Computed values

We ran LDA on orthorhombic Cd1 O2 Sn1 (Aem2, No. 39) and found that its volume is 14.6 Å³ per atom.

We ran LDA on alpha-lead(IV) oxide (remark: doubtful: it relaxed to a cell whose proportions differ from the given one's by over 8%) and found that its volume is 13.0 Å³ per atom. In the lab, it shows a volume of 13.49 Å³/atom (diffraction).

When monoclinic Hf1 S2 Se2 Sn1 (Pm, No. 6) (-1% [001] uniaxial strain) is calculated with PET-OMAD-S+D3(BJ) (machine-learned potential), the volume is 22.1 Å³ per atom.

When CuPt-type In0.5Ga0.5As (-1.2% (0001) biaxial strain) is calculated with PET-OMat-S (machine-learned potential), the volume is 26.3 Å³ per atom.